CaMg₅Bi₄ intermetallic (#164) by r²SCAN+rVV10 → ΔHf -0.5 eV/atom
samarium lead telluride (Sm₂PbTe) (#141) by hybrid DFT (HSE06) (remark: 4f levels left out) → theoretical band-gap energy 0.0 eV
hP12-WB₂ (#194) by Ziman's formula (on r²SCAN's electron-phonon coupling, with PBEsol's spin-orbit correction) → phonon-limited TCR at 300 K (r2SCAN, including any SOC correction) 0.433 % per K
half-Heusler TaRuSb, gap: HSE06, wavelength: 365, period: 100, width: 30, height: 50 by Meep, on r²SCAN with the gap of HSE06 → extinction ratio of the wire-grid polariser at a wavelength of 365 nm 16.8 dB, pass-axis transmittance of the wire grid at 365 nm 83 %
AgBiP₂S₆(011̄) surface (#2) by r²SCAN+rVV10 → valence band maximum below the vacuum level 6.1 eV
SiAs₄S₇ (#164) by HSE06+D3 → ΔHf 0.0 eV/atom
magnesium vanadium oxide (Mg₄VO₅) (#87) by Boltzmann equation in r²SCAN+U → wave-like tunneling fraction of the lattice thermal conductivity at 300 K from the Boltzmann transport equation with r2SCAN+U 1.61 %, mode-averaged phonon linewidth normalized by frequency at 300 K in r2SCAN with a Hubbard U correction 0.7 %
strontium nickel germanide (SrNiGe) (#62) by DFT (r2SCAN) → r2SCAN plasma frequency 2.47 eV, Drude relaxation time at 300 K 13.3 fs, phonon-limited (1/ρ)(dρ/dT) at T = 300 K 0.354 % per K, ratio of the resistivity along the least conductive direction to that along the most conductive 3.89, phonon-limited resistivity along the most conductive direction at 300 K 38.71 micro-ohm cm
KSnO2 (P21/c) by r²SCAN+rVV10 → rigidity modulus 15 GPa, E 37 GPa
bismuth rhodium sulfide (BiRhS) (#198) by HSE06+D3 → ΔHf -0.7 eV/atom
potassium tin sulfide (K₂Sn₂S₅) (#15) by Meep, on r²SCAN+rVV10 with the gap of HSE06 → extinction ratio of the wire-grid polarizer at 193 nm 33.2 dB, TM transmittance of the wire grid at 193 nm 24 %
CaNi₃Zn₂ intermetallic (#65) by r²SCAN+rVV10 → D_calc 6.69 g/cc, energy above the lowest-energy combination of other phases -9 meV/atom, cohesive energy per atom 3.63 eV/atom, density of states at the Fermi energy 0.41 per eV per atom
K₂Sb₄S₇ (#15) by DD-r²SCANH with spin-orbit coupling → theoretical band-gap energy 2.4 eV
niobium beryllium carbide (Nb₃BeC) (#63) by DFT (r2SCAN) → rigidity modulus 127 GPa, E 316 GPa
Ga₈SbP₇ (#216) by DFT (r2SCAN) → theoretical band-gap energy 1.2 eV
vanadium aluminum carbide (V₅AlC₂) (#71), (121) face by DFT (r2SCAN) → work function 4.2 eV
LiLa(CN₂)₂ (#11) by DFT (r2SCAN) → theoretical band-gap energy 3.5 eV
magnesium cadmium oxide (MgCdO₂) (#33) by DFT (r2SCAN) → net spin moment 0.0 μB/atom
hafnium zirconium oxide (Hf₃ZrO₈) (#1) by Miller's rule for second-harmonic generation (r²SCAN's χ⁽²⁾, scaled to HSE06's gap) → effective NLO coefficient at 1064 nm for optimised phase-matching angles 2.54 pm/V
copper tin bromide (Cu₂SnBr₆) (#148) by strained cells' levels (r²SCAN, without spin-orbit coupling) → deformation potential E_def of the valence band 0.8 eV
Pd₅Al₆ intermetallic (#71) by DFT (r2SCAN) → K0 152 GPa
Gd2S3-type Y₂O₃ (#62) by hybrid DFT (HSE06) → lattice thermal conductivity along the a axis at 300 K from the Boltzmann transport equation with HSE06 2.84 W/mK, HSE06 phonon thermal conductivity in the b direction at 300 K from Boltzmann transport theory 4.28 W/mK, lattice thermal cond. κ_latt ∥ c (T = 300 K, HSE06, Boltzmann eq.) 1.62 W/mK, thermal-conductivity-weighted median phonon mean free path at 300 K from HSE06 BTE calculations 4.0 nm, mean phonon thermal conductivity κph at 300 K for isotopically pure material (Boltzmann transport, HSE06) 2.92 W/mK, 4-phonon scattering normalised by total scattering for heat-transporting modes at 300 K (phonon Boltzmann equation, HSE06 hybrid DFT) 23.6 %; vs lab value: Y2O3 (Ia-3): thermal conductivity = 13.6 W/(m K) (295 K), thermal conductivity = 13.5 W/(m K) (approximate value)
α-Hf₂O(PO₄)₂ by DD-r²SCANH with spin-orbit coupling → theoretical band-gap energy 8.6 eV
praseodymium technetium silicide (PrTc₄Si₂) (#65) by r²SCAN, from the optical spectrum → free-carrier plasma energy 3.66 eV
Ti3N2 (C2/m) by DFT (r2SCAN) → D_calc 5.06 g/cc, cohesive energy per atom 6.39 eV/atom, density of states at the Fermi energy 0.396 per eV per atom
scandium chromium bromide (ScCrBr₆) (#163) by r²SCAN+U+rVV10 → D_calc 4.20 g/cc, energy above the lowest-energy combination of other phases 12 meV/atom
copper magnesium aluminum selenide (CuMg₂AlSe₄) (#82) by hybrid DFT (HSE06) → theoretical band-gap energy 2.8 eV
Ag2SiO3 (P212121) by DFT (PBEsol) → K0 99 GPa
AlSiCN (P3m1) by DFT (r2SCAN) → LTC in the direction of easiest heat flow at 300 K from the phonon Boltzmann equation at the r2SCAN level 334.45 W/mK
Y₂Ni₂Sn intermetallic (#71) by G0W0 from r²SCAN → hot-electron lifetime at 2 eV (G0W0) 4.3 fs, electron λ_inel (2 eV, G₀W₀) 1.8 nm, electron λ_inel (5 eV, G₀W₀) 0.53 nm, G0W0 hole lifetime at 2 eV 4.1 fs, inelastic mean free path (IMFP) of 2 eV holes from G₀W₀ 0.5 nm
copper titanium telluride (Cu₄TiTe₄) (#215) by hybrid DFT (HSE06) → theoretical Eg^dir 1.72 eV
OsAl₂ intermetallic (#139) by an independent-particle absorption spectrum (r²SCAN, shifted to HSE06's gap) → theoretical absorption onset offset E_onset − Eg 1.20 eV, birefringence at 589 nm 0.162, n(589 nm) 4.10